Computed values

[HSE06 hybrid DFT] yttrium vanadate in Cmcm, orthorhombic: calculated band gap = 4.9 eV [observed: YVO4 (zircon, I41/amd): band gap = 3.8 eV (single crystal, optical absorption and reflectance)]
[HSE06 hybrid DFT] La-Co-Cu compound LaCo3Cu2 in P6/mmm, hexagonal: spin polarisation near the Fermi level = 1.63 %, largest spin moment on one atom = 1.839 μB
[PBEsol+DMFT] GePdNi2Si2 in P4mm, tetragonal: largest lasting moment of a d shell in the paramagnet = 0.050 μB, largest instantaneous moment of a d shell = 0.968 μB, mass enhancement of the quasiparticles = 1.129
[PET-MAD-S 1.6 (machine-learned potential)] silver indium zirconium selenide AgInZrSe3 in P21/m, monoclinic: elastic Debye temperature = 169.9 K
[DFT-LDA] VZr2CN2 in Imm2: density of states within about 0.2 eV of the Fermi level = 0.499 states/eV per atom
[DFT (PBEsol)] Zr-Al-Sn compound Zr6AlSn in P4/mmm, tetragonal: elastic constant C33 = 136.6 GPa, elastic constant C44 = 73.43 GPa, Poisson's ratio (Hill average) = 0.311, longitudinal speed of sound in a polycrystal = 4.971 km/s, transverse speed of sound in a polycrystal = 2.603 km/s, elastic Debye temperature = 314.9 K
[BEEF-vdW] KGaTe2 in I-42d: lowest optical phonon at the zone centre (negative if imaginary) = 27.97 cm⁻¹
[vdW-DF2] AgSbO2 in C2/c (remark: doubtful: the cell is unstable against strain in DFT): shear modulus (Hill average) = 10.56 GPa, Young's modulus (Hill average) = 27.98 GPa, Poisson's ratio (Hill average) = 0.325, longitudinal speed of sound in a polycrystal = 2.714 km/s, transverse speed of sound in a polycrystal = 1.382 km/s, elastic Debye temperature = 170.9 K
[r2SCAN meta-GGA] ruthenium arsenide RuAs4 in P-1, triclinic: calculated band gap = 0.6 eV
[r²SCAN+SOC] BaLaZnIn3 in P3m1: formation energy = -0.6 eV/atom
[HSE12] L12 Pd3Fe: calculated band gap = 0.0 eV [observed: band gap = 0 eV (a metal, no gap)]
[DFT (PBEsol)] In2Al2NSb3 in P3m1: density of states within about 0.2 eV of the Fermi level = 0.163 states/eV per atom
[PBEsol+U] delafossite ScCuO2 in R-3m, +1.5% biaxial strain in the (11-20) plane: lowest optical phonon at the zone centre (negative if imaginary) = 128.0 cm⁻¹
[DFT-LDA] ordered HfCl2I1.5Br0.5 in P1, triclinic: calculated band gap = 2.4 eV
[PET-MAD-S 1.6 (machine-learned potential)] indium gallium scandium antimonide InGa5ScSb7 in R3m, rhombohedral: lowest optical phonon at the zone centre (negative if imaginary) = 11.84 cm⁻¹
[r²SCAN+D3(BJ)] CaOCl in C2/m, monoclinic: formation energy = -2.5 eV/atom
[DFT (PBEsol)] lanthanum zirconium nickel germanide LaZrNi2Ge2 in P-3m1, trigonal: density of states within about 0.2 eV of the Fermi level = 0.593 states/eV per atom, shear modulus (Hill average) = 61.55 GPa, Young's modulus (Hill average) = 157.5 GPa, elastic constant C11 = 227.9 GPa, elastic constant C12 = 81.11 GPa, elastic constant C13 = 77.21 GPa
[HSE06+D3(BJ)] SiGeTe2I2 in P-1 (remark: doubtful: it includes the strain energy of another functional's geometry): energy of mixing from SiTeI and GeTeI in the C2/m structure = 0.042 meV/atom
[PET-OMat-S (machine-learned potential)] Mo-Cr compound MoCr8 in I4/mmm, tetragonal: lowest optical phonon at the zone centre (negative if imaginary) = 157.9 cm⁻¹
[DFT (PBEsol)] yttrium indium sulfide Y2In2S in R-3m, rhombohedral, biaxial ε_∥ = +1%, (0001) plane: calculated band gap = 0.0 eV
[MACE-MPA-0 (machine-learned potential)] scandium carbide Sc3C2 in P-3m1, trigonal: lowest optical phonon at the zone centre (negative if imaginary) = 131.8 cm⁻¹
[r2SCAN meta-GGA] K2HgSiSe4 in I-42m, -1.2% uniaxial strain along [001]: static dielectric constant = 11
[HSE06 hybrid DFT] Ni2CoSi3P6 in C2, monoclinic: density of states within about 0.4 eV of the Fermi level = 0.316 states/eV per atom, highest zone-centre vibration of the computed cell = 551.7 cm⁻¹, energy of mixing from NiSiP2 and CoSiP2 in the P-4m2 structure = 6.050 meV/atom
[SevenNet-0 (machine-learned potential)] triiron aluminide in Fm-3m, cubic, biaxial ε_∥ = -1%, (001) plane: lowest optical phonon at the zone centre (negative if imaginary) = 146.1 cm⁻¹